Calculated properties

- Ga1 In1 S3 (R3c, #161): PBEsol E_f -0.6 eV atom⁻¹
- Cd2 Hg1 S6 Zn3 (Pm, #6): PBEsol E_f -0.6 eV atom⁻¹
- MnP-type CrP (Pnma, #62): r2SCAN (remark: doubtful: it includes the strain energy of another functional's geometry) E_f -0.4 eV atom⁻¹ [observed: formation enthalpy = -124 kJ/mol (give or take 0.044, at 298 K, by chemical transport)]
- S2 Se2 Ta1 W1 (Pm, #6), ultrathin sheet, 1 monolayer: PBE+D3(BJ) E_f -0.8 eV atom⁻¹
- Ni1 Si1 V1 (F-43m, #216): PET-OMat-S (machine-learned potential) E_f -0.4 eV atom⁻¹
- In1 N3 Sc2 (P21/m, #11): PBEsol E_f -1.3 eV atom⁻¹
- Al1 Ga2 N2 P1 (Cm, #8): PBEsol+D3 (remark: doubtful: it includes the strain energy of another functional's geometry) E_f -0.5 eV atom⁻¹
- Ta3VNb2N6 (P31m): PET-OMat-S (machine-learned potential) E_f -1.1 eV atom⁻¹